Computed values

| formula | space group | system | method | volume [Å³/atom] | observed |
|---|---|---|---|---|---|
| rhombohedral Mn2 O24 P6 Ti3 Zn1 | R3, rhombohedral | - | HSE06 | 12.3 | - |
| orthorhombic Y2Cu2O5 (yttrium copper oxide) | Pna2_1, orthorhombic | - | HSE06 | 13.1 | volume = 13.05 Å³/atom (diffraction) |
| Fe8Co | I4/mmm | - | r2SCAN | 11.6 | - |
| Nb6Fe7 mu phase | - | - | r2SCAN | 14.5 | - |
| orthorhombic dilithium metasilicate (Li2SiO3) | Cmc2_1, orthorhombic | - | r2SCAN | 9.8 | volume = 9.83 Å³/atom (298 K, diffraction) |
| monoclinic copper diphosphide (CuP2) | P2_1/c, monoclinic | - | r2SCAN | 16.0 | volume = 16.14 Å³/atom (diffraction) |
| trigonal F2 O6 P2 Zr1 | P-3m1, trigonal | - | HSE06+D3 | 13.7 | - |
| monoclinic F1 O4 Sb3 | P2_1/c, monoclinic | - | r2SCAN | 17.4 | - |
| trigonal Ca1 O6 Si1 Te1 | P312, trigonal | - | r2SCAN | 11.8 | - |
| monoclinic intermetallic Mn3Ga2Al2 | C2/m, monoclinic | - | r2SCAN | 14.1 | - |
| orthorhombic intermetallic Y4Ni3Zn | Pmm2, orthorhombic | - | r2SCAN | 20.8 | - |
| Mn2ZnN | Cmcm | no spin | r2SCAN | 10.0 | - |